Simulation summary

Crystal, Space group, Case, Functional, Calculated band gap [eV], measured
Zn2SeTe, R3m, -, DFT-LDA, 0.48, "ZnSe0.5Te0.5 (alloy, F-43m): band gap 2.3 eV"
Ge₂Si, "C2/m, monoclinic", -, HSE06@PBE, 0.98, -
SnZnSi₂O₆, "C2/c, monoclinic", -, PBE0@PBE, 4.97, -
In₂GaB₃Al₂P₈, "Pm, monoclinic", -, r2SCAN meta-GGA, 0.68, -
Pb₂SeTe, "R3̄m, rhombohedral", -, HSE06 hybrid DFT, 0.89, "PbSe0.5Te0.5 (alloy, Fm-3m): band gap 0.3 eV (300 K, optical gap)"
zinc(II) chloride(110), "I4̄2d, tetragonal", slab thickness = 5.8 Å, HSE06@PBE, 5.80, -
In2SeS, P-3m1, "sheet, 3 layers", r2SCAN+D4, 1.36, -
ZnCdAl₄O₈, "F4̄3m, cubic", -, WC, 3.02, -
TaNb2AlCN3, Pmm2, -, DFT (PBEsol), 0.00, -
Si3Ge3N8, Pm, -, HSE06@PBE, 4.82, -
wurtzite aluminium nitride(101̄0), "P6₃mc, hexagonal", slab thickness = 8.1 Å, DFT-LDA, 2.51, "bulk AlN (adamantine, P63mc): band gap 6.2 eV (300 K)"
Mo₄Se₇S, "R3m, rhombohedral", "nanosheet, layer number N = 1", r2SCAN+D3(BJ), 1.59, -